Calculated properties

Formula & Space group & Case & lab value & Functional & Remark & Result \\
\hline
ZnSc$_2$S$_4$ & Fd-3m & - & - & RPBE & - & volume 21.6 Å³/atom \\
NbBr$_5$ & P-1 & - & - & r2SCAN0 & - & computed least direct gap 3.57 eV \\
Mn$_3$O$_4$ & I4$_1$/amd & - & - & MS2 & - & isotropic shear modulus 45.0 GPa; isotropic Young's modulus 122 GPa; isotropic Poisson's ratio 0.355; elastic constant C11 263 GPa; elastic constant C12 90.3 GPa; elastic constant C13 106 GPa \\
Mg$_2$Si & Fm-3m & - & C44 = 46.4 GPa (300 K) & PBE & - & elastic constant C33 116 GPa; elastic constant C44 45.0 GPa; elastic constant C66 45.0 GPa \\
Ag$_4$V$_2$O$_7$ & Pbca & with r2SCAN cell and atomic positions & - & PBE0 & - & computed band gap 3.48 eV \\
Ba2B10O17 & P-1 & - & - & revPBE & it relaxed far from the starting structure & energy of formation -2.45 eV/atom \\
A15 Nb$_3$Au & - & - & a = 5.208 Å (diffraction) & optB88-vdW & - & lattice constant a 5.233 Å \\
Li2In2SiSe6 & Cc & - & a = 12.621, b = 7.379, c = 12.58 Å (single crystal, 296 K, single-crystal diffraction, on the paper's own axes) & vdW-DF2 & - & lattice constant a 13.178 Å; lattice constant b 7.609 Å; lattice constant c 13.148 Å; cell angle β 110.14 degrees \\
Rb$_2$CuVS$_4$ & Fddd & - & - & HSE06 & - & energy of formation -1.15 eV/atom \\
chalcopyrite CdSnAs$_2$ & - & geometry from r2SCAN plus rVV10 nonlocal correlation & band gap = 0.26 eV (chalcopyrite) & HSE06 & - & computed band gap 0.27 eV \\
FeV2O4 & Fd-3m & - & - & PBE & - & energy of formation -1.91 eV/atom \\
Ag2MoO4 & Fd-3m & - & volume = 14.45 Å³/atom (298 K, diffraction) & revTPSS & - & volume 14.3 Å³/atom \\
Ba2HgS5 & Pnma & - & - & LAK & - & energy of formation -1.33 eV/atom \\
GdIn$_3$ & Pm-3m & - & - & revPBE+D3 & - & energy of formation -0.50 eV/atom \\
alpha-AgGaO$_2$ & R-3m & - & band gap = 2.38 eV (α, delafossite) & BEEF-vdW & - & computed band gap 0.60 eV \\
face-centered cubic Al & - & - & longitudinal speed of sound = 6320 m/s (acoustic wave velocities), transverse speed of sound = 3111 m/s (isotropic, derived from tabulated elastic moduli), Debye temperature = 428 K (fcc) & AM05 & - & longitudinal speed of sound 7.01 km/s; transverse speed of sound 3.65 km/s; Debye temperature 480 K \\
Ca5(PO4)3F & P63/m & - & volume = 12.55 Å³/atom (diffraction) & r²SCAN & - & volume 12.4 Å³/atom \\
U3Si & I4/mcm & - & formation enthalpy = -22 kcal/mol (298 K) & MACE-MPA-0 (a learned potential that was trained on PBE), at its own relaxed structure and not DFT's & - & energy of formation -0.23 eV/atom \\
skutterudite CoP$_3$ & - & - & - & r²SCAN & - & isotropic Young's modulus 307 GPa; isotropic Poisson's ratio 0.171; elastic constant C11 342 GPa; elastic constant C12 62.5 GPa; elastic constant C13 62.5 GPa; elastic constant C33 342 GPa \\
A15 V$_3$Si & Pm-3n & - & - & AM05 & - & net moment 0.00 μB/atom \\
rock-salt UO & - & - & - & rVV10 & - & net moment 1.03 μB/atom \\
rock-salt LiBr & Fm-3m & - & bulk modulus = 24.3 GPa (piston volume) & rev-vdW-DF2 & - & bulk modulus 28 GPa \\
GdScS$_3$ & Pnma & - & - & PBE & - & spin moment of Gd 6.89 μB \\
B2 YRh & Pm-3m & - & - & RPBE & - & net moment 0.00 μB/atom \\